{"compound": "rhombohedral AlTaCSi", "space_group": "R3m, No. 160", "method": "WC", "remark": "doubtful: it includes the strain energy of another functional's geometry", "formation energy [eV per atom]": -0.25}
{"compound": "hexagonal InCuSc₂O₄", "space_group": "P6̄m2, No. 187", "method": "LDA", "formation energy [eV per atom]": -2.70}
{"compound": "alpha-quartz SiO₂", "space_group": "P3₂21, No. 154", "method": "SevenNet-0 (machine-learned potential)", "formation energy [eV per atom]": -2.84, "measured": "formation enthalpy -910.6 kJ/mol, or -3.146 eV/atom (298.15 K, CODATA key value)"}
{"compound": "trigonal Sn₅S₈Se₂", "space_group": "P3m1, No. 156", "method": "LDA", "formation energy [eV per atom]": -0.49}